Computed values

ordered Sc0.5Al0.5N (space group P3m1), at p = 5 GPa by GGA-PBE => calculated lowest direct bandgap 3.402 eV
MgO by HSE06@PBE => calculated lowest direct bandgap 6.237 eV; vs experiment: band gap = 7.8 eV
Cs2Pb2Cl3I3 (space group P-4m2) by HSE06@PBE => calculated lowest direct bandgap 2.457 eV
SnSi7 (space group Cm) by PBE0@PBE => calculated lowest direct bandgap 1.575 eV
HfSnO4 (space group Pmn21) by HSE06@PBE => calculated lowest direct bandgap 3.752 eV
cubic BaTiO3 (space group Pm-3m), +2% uniaxial strain along [001], other dimensions held by LDA => calculated lowest direct bandgap 1.785 eV; vs experiment: unstrained BaTiO3 (Pm-3m): band gap = 3.41 eV (thermal gap from high-temperature equilibrium conductivity (above 600 C), conductivity minimum vs PO2)
BiGaSe2Te, freestanding sheet by SCAN => calculated lowest direct bandgap 0.931 eV
K2NaCl3 (space group P-3m1), (0001) biaxial strain, ε = -0.75% by GW (G0W0 from LDA) => calculated lowest direct bandgap 8.083 eV
GeS, freestanding sheet, uniaxial ΔL/L0 = +1.2% along the in-plane direction orthogonal to a shortest lattice vector by LDA => calculated lowest direct bandgap 1.478 eV
In3ScAl2N6 (space group P31m), uniaxially strained by -2.4% along [11-20] by HSEsol => calculated lowest direct bandgap 2.139 eV
fluorite-type MgF2 by HSE => calculated lowest direct bandgap 9.061 eV; vs experiment: MgF2 (P42/mnm): band gap = 12.4 eV (reflectance)
Pb2HfTiO6 (space group I4/m) by HSE => calculated lowest direct bandgap 3.701 eV